- HfTiIrAl₈ (space group I4/mmm): DFT (r2SCAN) formation energy from the elements -0.53 eV per atom
- Ga3FeN4 (space group P-43m): MACE-MPA-0 (machine-learned potential) (remark: not the ground state) Hill-averaged shear modulus GH 74.06 GPa, polycrystalline Young's modulus (Hill) 189.7 GPa, highest zone-center phonon frequency of the computed cell 578.8 cm⁻¹, mixing energy relative to GaN and FeN in the F4̄3m structure 171.9 meV per atom, νH 0.281, polycrystalline P-wave velocity 6.563 km/s
- ilmenite-type MgGeO₃: r2SCAN0 calculated energy band gap 7.25 eV; vs experimental value: MgGeO3 (Pbca): optical gap = 5.68 eV (polycrystal, 295 K, diffuse reflectance)
- Ag₁₁AuSn₄ (space group Pm), large pair separation: hybrid DFT (HSE06) (remark: doubtful) density of states N(E) averaged over approximately EF ± 0.4 eV 0.250 states/eV per atom
- Mg₂PdO₄ (space group Imma), neutral Mg vacancy (V_Mg) (4-fold site), 56-site supercell, all Δμ = 0 relative to the elemental phases: DFT-LDA (remark: doubtful: it includes the strain energy of another functional's geometry) defect formation energy 8.35 eV
- ordered CdS₀.₇₅Se₀.₂₅ (space group P4̄m2), neutral Se vacancy (V_Se), 32-site supercell, all Δμ = 0 relative to the elemental phases: DFT-LDA defect formation energy 2.65 eV
- InNbO₄ (space group C2/m): DD-r2SCANH calculated largest spacing between adjacent energy levels near the Fermi level 6.043 eV, calculated electronic gap between occupied and empty levels 6.043 eV
- Ir₆Al₂B, (111)-cut slab, slab thickness of about 9 Å, indexed in the ordered cell, Al atoms nearest the surface replaced with In: HSEsol density of states N(E) averaged over approximately EF ± 0.2 eV 0.591 states/eV per atom